Computed values

When a SnGe2SeTe2(11-20) slab in P3m1, no. 156 (6.3 Å film) is calculated with HSE06@PBE, the E_vac − E_CBM is 4.09 eV.

When ordered Cd0.75Zn0.25S in P-42m, no. 111 (under -0.5% of biaxial strain in the (001) plane) is calculated with DFT (PBEsol), the length of lattice vector a is 5.676 Å and the cell length c is 5.745 Å.

In experiments on C (R-3m), a = 2.461, c = 10.061 Å (graphite β, rhombohedral, hexagonal axes). We ran rev-vdW-DF2 on rhombohedral graphite (C) in R-3m and found that its length of lattice vector a is 2.466 Å and its cell length c is 9.981 Å.

When ordered Mg0.8Cd0.2O in Immm, no. 71 is calculated with DFT (PBE) (remark: without LO-TO splitting), the highest optical phonon frequency at Γ is 594 cm^-1.

When a two-dimensional structure of MgSn3O4 in Cm, no. 8 (1 layer) is calculated with HSE06@PBE (remark: doubtful), the E_vac − E_CBM is 2.88 eV.

Experiment gives bulk HfO2 (monoclinic, P21/c) a smallest direct gap of 5.61 eV (powder, 300 K, diffuse reflectance). We ran DFT (PBE) on a monoclinic HfO2(010) slab (10.3 Å film) (remark: doubtful: the cell's symmetry or starting geometry may have kept it from a lower structure) and found that its theoretical direct band gap is 1.780 eV.

We ran r2SCAN+rVV10 on a sheet of ReSSe in P-3m1 (3 layers) and found that its D(E) averaged from about 0.2 eV below to about 0.2 eV above E_F is 0.606 states/eV per atom.

We ran DFT-LDA on a CaMgH4(100) slab in P21/m, no. 11 (11.5 Å film) and found that its E_vac − E_CBM is 3.11 eV.